Simulation summary

According to MACE-MPA-0 (machine-learned potential), HgMnS₂ in No. 156 (remark: not the ground state) has a bulk elastic modulus of 47 GPa. At the GGA-PBEsol level, MnFe3 in P4/mmm shows a formation energy from the elements of 0.05 eV/atom. According to r²SCAN+D3(BJ), ordered InTe₀.₅Se₀.₅ in No. 160 has a mean atomic volume of 32.6 Å3/atom. Experiment gives C (diamond) at ambient pressure a smallest direct gap of 7.3 eV (E0' transition). According to rSCAN, hexagonal diamond (carbon) (pressurized to 4 GPa) has a calculated min. direct gap of 5.209 eV. In experiments on unstrained SrTiO3 (Pm-3m), the volume is 11.85 Å³/atom (diffraction). At the GGA-PBEsol level, SrTiO₃ (strontium titanate) in No. 38 ((010) in-plane biaxial strain of -2%) (remark: doubtful) shows a mean atomic volume of 11.5 Å3/atom. Experiment gives Sr2MnMoO6 (P21/c) a volume of 12.81 Å³/atom (diffraction). According to GGA-PBEsol, cubic double perovskite Sr₂MnMoO₆ in No. 225 (remark: doubtful) has a mean atomic volume of 11.4 Å3/atom. Experiment gives TiSe2 (hexagonal, P-3m1) at ambient pressure a density of 5.26 g/cm³. At the GGA-PBEsol level, TiSe₂ (titanium diselenide) in No. 137 (pressurized to 8 GPa) shows an a-axis length of 4.303 Å, a c of 6.184 Å, a calculated density of 5.970 g/cm³, an average nearest-neighbor distance of 2.502 Å and an average distance from the Se site to its 2 nearest neighbors of 2.502 Å. At the r2SCAN meta-GGA level, ZrVSi2 in Pmmm shows a mean atomic volume of 15.4 Å3/atom.